DFT results

[MACE-MPA-0 (machine-learned potential)] GeSeSn2Te2 [P3m1], +3% [1-100]/[0001] shear strain: E_strain = 1.209 meV/atom, shear stress = 0.442 GPa
[DFT (PBEsol)] Si5GeN8 [Pm], +2.4% uniaxial strain along [010], other dimensions held: direction-averaged hole mass mh (harmonic mean) = 1.028 mₑ, E_strain = 9.377 meV/atom, uniaxial tensile stress (negative in compression) = 11.50 GPa
[DFT (PBEsol)] GaInO3 [I4/mcm], at 7.5 GPa: volume change = -4.200 %
[DFT (PBEsol)] N2NbTa [Imm2], biaxially strained by +1.6% in the (001) plane: average DOS within approximately ±0.2 eV of the Fermi level = 0.058 states/eV per atom, E_strain = 12.52 meV/atom, half-trace of the in-plane stress tensor (compression negative) = 11.82 GPa
[DFT (PBEsol)] Ga2InN6Sc3 [Cm], biaxially strained by +0.75% in the (001) plane: electron effective mass m* = 0.47 mₑ
[PBE+D3(BJ)] Fe4AsPCl2 [P4mm], +2% biaxial strain in the (001) plane (remark: doubtful): E_strain = 5.999 meV/atom
[revPBE] zincblende GeSn: volume = 31 A^3/atom
[DFT (PBE)] AuCu9Ga2 [P3m1], biaxially strained by +1.6% in the (0001) plane (remark: doubtful): average DOS within approximately ±0.4 eV of the Fermi level = 0.322 states/eV per atom
[WC] Mn2Co2PdNi3 [Pmm2]: average DOS within approximately ±0.2 eV of the Fermi level = 1.230 states/eV per atom, spin polarisation near the Fermi level = 12.20 %, largest single-site spin moment (m_max) = 3.412 μB
[PBE+D3(BJ)] Mo4SSe7 [Cm], biaxially strained by +1.6% in the (100) plane: volume = 20 A^3/atom
[DFT (PBEsol)] AlBi2FeO6 [R-3], biaxially strained by +1% in the (0001) plane: magnetization M = 0.5 μ_B/atom
[DFT (PBE)] GaIn2O6Sc [R3]: volume = 12 A^3/atom
[PBE+D3(BJ)] MoSSe [P-6m2], biaxially strained by -2.4% in the (0001) plane: cell parameter a = 3.133 Å, lattice constant c = 12.51 Å, volumetric mass density = 6.461 g/cm^3, average distance from each atom to its closest neighbor = 2.450 Å, minimum distance from Mo to its nearest neighbors = 2.396 Å, longest Mo–neighbour distance in the first coordination sphere = 2.503 Å
[DFT (r2SCAN)] K4Sb2Zn [C2221]: volumetric mass density = 2.814 g/cm^3, average distance from each atom to its closest neighbor = 3.105 Å, cell parameter a = 6.189 Å, cell parameter along the b axis = 10.38 Å, lattice constant c = 17.09 Å, average distance from the Sb site to its first coordination shell = 2.474 Å
[DFT (r2SCAN)] VSiC2 [P63mc]: softest optical mode frequency at q = 0 (negative if unstable) = 124.2 cm^-1
[DFT (PBEsol)] CuFe5Se6 [P-3m1]: average DOS within approximately ±0.4 eV of the Fermi level = 0.956 states/eV per atom, spin polarisation near the Fermi level = -17.14 %, largest single-site spin moment (m_max) = 2.097 μB
[PET-OMat-S (machine-learned potential)] Fe3Mn4Pd3Pt2 [P2/m] (remark: not the ground state): isotropic shear modulus μ (Hill approximation) = 59.66 GPa, polycrystalline Young's modulus (Hill) = 151.2 GPa
[DFT (PBE)] Ge6SiSn5 [P31m], +4.5% [1-100]/[11-20] shear strain: E_strain = 5.816 meV/atom, shear stress = 1.431 GPa
[PET-OMat-S (machine-learned potential)] layered LiCoO2 [R-3m]: volume = 8 A^3/atom [expt.: volume 8.04 Å³/atom (298 K, diffraction)]
[DFT (PBEsol)] NaLaTa2O6 [P4/mmm]: formation enthalpy = -2.9 eV/atom
[DFT (PBEsol)] polar orthorhombic O2Zr: volumetric mass density = 6.079 g/cm^3, average distance from each atom to its closest neighbor = 2.066 Å, cell parameter a = 5.257 Å, cell parameter along the b axis = 5.050 Å, lattice constant c = 5.071 Å, avg. NN distance at the Zr site (7 neighbors) = 2.155 Å [expt.: a = 5.26, b = 5.068, c = 5.077 Å (diffraction, on the paper's own axes); O2Zr (phase not stated): density 6.1 g/cm³ (ceramic, approximate value)]
[RPBE] I2KNa [R-3m], biaxially strained by -1.5% in the (0001) plane: calculated band gap = 3.8 eV
[DFT-LDA] BBe2F2O3Rb [R32]: calculated band gap = 5.8 eV [expt.: optical gap 8.18 eV (UV absorption edge)]
[PBE+D3(BJ)] beta′-AgZn [Pm-3m]: volume = 15 A^3/atom [expt.: volume 15.72 Å³/atom (diffraction)]
[PET-OMat-S (machine-learned potential)] InAlN2 [P3m1]: volume = 13 A^3/atom
[DFT (PBE)] B5PSc [P4mm]: volumetric mass density = 2.567 g/cm^3, average distance from each atom to its closest neighbor = 1.826 Å, cell parameter a = 4.104 Å, lattice constant c = 4.993 Å, avg. NN distance at the Sc site (24 neighbors) = 3.273 Å
[PW91] Mo2N [R-3m], biaxially strained by -1.5% in the (0001) plane: average DOS within approximately ±0.2 eV of the Fermi level = 0.565 states/eV per atom, average Fermi velocity = 4.029 10⁵ m/s
[rSCAN] WMo3C4 [Pmm2], +0.8% biaxial strain in the (001) plane: average DOS within approximately ±0.2 eV of the Fermi level = 0.190 states/eV per atom
[DFT (PBEsol)] ilmenite-type MnNiO3, -2.4% (11-20) biaxial strain, out-of-plane dimension fixed (remark: doubtful): direction-averaged hole mass mh (harmonic mean) = 1.254 mₑ
[PET-OMAD-S (machine-learned potential)] Ge3N8Si3 [P-6]: volume = 11 A^3/atom
[DFT-LDA] rhombohedral AlLaO3 [R-3c], biaxially strained by +2% in the (0001) plane (remark: without LO-TO splitting): highest-frequency Γ mode without LO–TO splitting = 737 cm^-1
[DFT (PBEsol)] Mg3O7Zn4 [Imm2], +2.25% [010]/[100] shear strain: electron effective mass m* = 0.25 mₑ